Formula & Space group & System & Theory & Remark & Result & experimental value \\
\hline
MgZn3Se2Te2 & P3m1 & - & r2SCAN+D3(BJ) & - & static relative permittivity 9 & - \\
vanadium gold carbide V$_{2}$AuC & R3m & - & PBEsol & - & room-temperature resistivity 21 μΩ·cm & - \\
copper indium gallium sulfide CuInGa$_{4}$S$_{8}$ & P$\bar{4}$2m & on the lattice of CuInGa4Se8 & HSE06 & - & calculated energy band gap 1.5 eV & - \\
AlInV2O8 & C2/m & - & PET-OMAD-S+D3(BJ) (machine-learned potential) & - & atomic volume 12 Å^3/atom & - \\
strontium tin phosphide SrSnP & P4/nmm & - & PBEsol & - & formation energy from the elements -0.8 eV/atom & - \\
Pt-Pd compound PtPd & P$\bar{6}$m2 & - & SCAN+rVV10 & - & electronic density of states near the Fermi level (within about 0.2 eV) 1.653 states/eV per atom; average Fermi velocity 3.290 10⁵ m/s & - \\
Ti-Ag compound TiAg & Pmma & +2.4% biaxial strain in the (010) plane, other dimensions held & PET-OMat-S (machine-learned potential) & without LO-TO splitting & ω$_{max}$(Γ) 169 cm-1 & - \\
mercury zinc sulfide HgZn$_{2}$S$_{3}$ & P6$_{3}$mc & - & r2SCAN & - & lowest zone-center optical phonon frequency (negative if imaginary) 21.56 cm-1; mean phonon thermal conductivity κ$_{ph}$ at a temperature of 300 K 2.601 W/(m·K); lattice thermal conductivity perpendicular to the c axis at 300 K 3.216 W/(m·K); mean phonon thermal conductivity κ$_{ph}$ at 300 K, excluding phonon-isotope scattering 2.673 W/(m·K) & - \\
thallium gallium aluminum arsenide Tl$_{2}$Ga$_{2}$AlAs$_{5}$ & R3m & on the lattice of Tl2Ga2AlSb5 & r2SCAN & - & lowest zone-center optical phonon frequency (negative if imaginary) 26.74 cm-1 & - \\
Mn-Au-Ga compound MnAuGa & P6$_{3}$/mmc & - & r2SCAN & - & lowest zone-center optical phonon frequency (negative if imaginary) -26.75 cm-1 & - \\
Cl$_6$PRb & C2/m, No. 12 & - & HSE12 & - & atomic volume 30 Å^3/atom & - \\
CsAgC2 & P4/mmm & - & HSE06 & - & calculated minimum direct band gap 3.412 eV & - \\
tetragonal Rb$_2$NaAsBr$_2$Cl$_4$ & I4/mmm, no. 139 & lattice fixed to that of Cs$_2$NaAsBr$_2$Cl$_4$ & PBEsol & - & calculated minimum direct band gap 2.988 eV & - \\
Ca3SiO & Imma & - & TASK & - & calculated energy band gap 0.8 eV & band gap 0.87 eV (powder, diffuse reflectance) \\
alpha-NiS & P63/mmc & - & PET-OMat-S (machine-learned potential) & - & atomic volume 13 Å^3/atom & volume 13.60 Å³/atom (diffraction) \\
YFeB & P4/nmm & - & HSE06 & doubtful: the cell isn't fully relaxed & calculated energy band gap 0.0 eV & - \\